Simulation summary

DFT (LDA) gives a neutral nitrogen vacancy defect (Vac_N) (site 1 of 2) in Hf₂NbN₃ in Immm (30-atom supercell, elemental reference states) (remark: doubtful: it includes the strain energy of another functional's geometry) a formation enthalpy of 3.96 eV. DFT (PBE) gives a neutral germanium vacancy defect (Vac_Ge) in SiGe in P3m1 (36-atom simulation cell) (remark: doubtful) a total magnetization of the cell of 0.490 μ_B and a max. atomic spin moment m_s of 0.091 μ_B. DFT (PBEsol) predicts that Mo substituting for V in VNb2CN2 in P-6m2 (1 in 4) has a near-Fermi-level density of states (DOS, window half-width ≈ 0.4 eV) of 0.324 states/eV per atom. DFT (PBE) gives a film with its surfaces parallel to the (001) planes of moly disilicide (ca. 8 Å thick, outermost silicon exchanged for arsenic) a near-Fermi-level density of states (DOS, window half-width ≈ 0.2 eV) of 0.694 states/eV per atom. DFT (PBE) predicts that a (110)-oriented VTaC₂ surface in P4/mmm (slab thickness = 8.7 Å) has a near-Fermi-level density of states (DOS, window half-width ≈ 0.2 eV) of 0.572 states/eV per atom. PET-OMAD-S (machine-learned potential) gives a neutral phosphorus-on-arsenic antisite (P_As) (next to 1 Ga and 3 In) in InGaPAs in Cm (36-atom supercell, elemental reference states) a formation enthalpy of -0.06 eV. DFT (PBE) gives a neutral hafnium vacancy defect (Vac_Hf) in HfSnPtSe₆ in P3m1 (36-atom simulation cell) (remark: doubtful) a total magnetization of the cell of 0.222 μ_B and a max. atomic spin moment m_s of 0.079 μ_B. DFT (PBEsol) predicts that ZnCdSn2O6 in R3 has a hole effective mass m_h* harmonically averaged over directions of 2.539 m_0, a polycrystalline shear modulus in the Voigt-Reuss-Hill approximation of 44.89 GPa, a VRH-averaged elastic modulus E of 122.3 GPa, a highest Γ-point phonon frequency of the simulation cell of 600.6 cm^-1, a mixing energy relative to CdSnO₃ and ZnSnO₃ in the R-3 structure of 8.909 meV/atom and a Hill-averaged Poisson ratio of 0.362. Experiment gives bulk HfO2 (monoclinic, P21/c) a smallest direct gap of 5.61 eV (powder, 300 K, diffuse reflectance). DFT (PBEsol) gives the (001) surface of anatase HfO2 in I41/amd (10.5 Å film) a computed direct gap E_g,dir of 3.822 eV. PET-MAD-S 1.6 (machine-learned potential) predicts that In₂AlAs₃ in I-4m2 has a volume per atom of 26.4 Å3/atom. r2SCAN+rVV10 predicts that indium substituting for titanium (In_Ti) in strontium titanium trioxide in R3m (1/7 substitution) (remark: doubtful) has a substitution energy E_sub of 7.49 eV. SevenNet-l3i5 (machine-learned potential) predicts that a neutral indium-on-scandium antisite (In_Sc) (site 2 of 4) in Sc₄In₂AlN₇ in R3m (42-atom supercell, elemental reference states) has a formation enthalpy of 4.76 eV. HSE03 gives the (11-20) surface of Al3PAs2 in P3m1 (4.0 Å film) an electron affinity (EA) of 3.58 eV. AM05 gives a neutral carbon interstitial (Cᵢ) in Hf₄ZrN₅ in R-3m (30-atom supercell, elemental reference states) (remark: doubtful: it includes the strain energy of another functional's geometry) a formation enthalpy of 4.73 eV. DFT (PBEsol) gives Zr₂SiGe₃ in Cm a mean bond length at the Ge site for 6-fold coordination of 2.698 Å and a mean bond length at the Si site for 6-fold coordination of 2.691 Å. hybrid DFT (HSE06) predicts that a neutral native selenium interstitial (Seᵢ) in Al₂SeS in P-6m2 (32-atom simulation cell) has a computed largest eigenvalue gap in the neighborhood of the Fermi level of 1.757 eV and a computed electronic gap between occupied and empty levels of 1.757 eV. PBE+SOC gives an ultrathin sheet of Mo₄SeS₃Te₄ (remark: doubtful) a valence band maximum below the vacuum level of 4.49 eV. DFT (PBE) gives a (110)-oriented WGeSi surface in I4mm (slab thickness = 7.0 Å) a work function of 4.36 eV. Experimentally, FeSe2 (Pnnm) has a = 4.788, b = 5.778, c = 3.582 Å (198 K, diffraction, on the paper's own axes). DFT (PBE) gives marcasite-type iron diselenide in Pnnm (remark: doubtful) a unit-cell parameter a of 4.804 Å, a length of lattice vector b of 5.780 Å and a c-axis length of 3.600 Å. DFT (PBEsol) predicts that La₉Pd₅Pt in P1 has a near-Fermi-level density of states (DOS, window half-width ≈ 0.4 eV) of 1.027 states/eV per atom and a mixing energy relative to La₃Pt₂ and La₃Pd₂ in the R-3 structure of -1.200 meV/atom. GLLB-SC gives WMo₃Se₂Te₆ in Pm a computed largest eigenvalue gap in the neighborhood of the Fermi level of 1.234 eV and a computed electronic gap between occupied and empty levels of 1.234 eV. r2SCAN+rVV10 predicts that a neutral S vacancy in O3-type NaCrS2 in R-3m (28-atom cell, from the pure elements) (remark: doubtful: it includes the strain energy of another functional's geometry) has a formation enthalpy of 4.01 eV. DFT (LDA) predicts that bromine substituting for sulfur (Br_S) (site 1 of 3) in SnGeS₃Se in P1 (1/18 substitution) has a total magnetization of the cell of 1 μ_B and a max. atomic spin moment m_s of 0.363 μ_B. DFT (PBEsol) gives LaMnAs in P4/nmm a formation enthalpy of -0.70 eV/atom. DFT (PBE) predicts that Ti₅NiBSi₂ in Amm2 has a near-Fermi-level density of states (DOS, window half-width ≈ 0.4 eV) of 0.918 states/eV per atom. DFT (PBEsol) gives a (110)-oriented CoNiCdGe surface in P4mm (slab thickness = 4.0 Å) a near-Fermi-level density of states (DOS, window half-width ≈ 0.2 eV) of 1.390 states/eV per atom. DFT (PBEsol) predicts that a (11-20)-oriented MnPdTe₂ surface in P-3m1 (slab thickness = 4.1 Å) has a mean nearest-neighbour distance of 2.628 Å, an extent of the slab's atomic coordinates along the surface normal of 2.642 Å and a minimum distance between any two atoms of 2.616 Å. rev-vdW-DF2 gives germanium substituting for aluminum (Ge_Al) (site 1 of 3) in NiAl₅ in C2/m (biaxial ε_∥ = +4.5% in (001) ({111} in cubic indices), 20% Ge) a near-Fermi-level density of states (DOS, window half-width ≈ 0.4 eV) of 0.425 states/eV per atom. PBE+D3(BJ) predicts that orthorhombic magnesium silicon nitride in Pna2₁ (remark: doubtful: it includes the strain energy of another functional's geometry) has a formation enthalpy of -1.28 eV/atom. DFT (r2SCAN) predicts that FeMoAs₂ in Pmn2₁ (remark: doubtful: it includes the strain energy of another functional's geometry) has a formation enthalpy of -0.17 eV/atom. DFT (PBEsol) predicts that a film with its surfaces parallel to the (100) planes of InAl₆ (parent-cubic {221} orientation, thickness of about 14 Å, with replacement of the outermost aluminum by zinc) has a near-Fermi-level density of states (DOS, window half-width ≈ 0.2 eV) of 0.402 states/eV per atom. In experiments on SnO2 (P42/mnm), the electron affinity is 4.5 eV. DFT (r2SCAN) predicts that the (0001) surface of SnO2 in P3121 (8.3 Å film) has an electron affinity (EA) of 5.44 eV.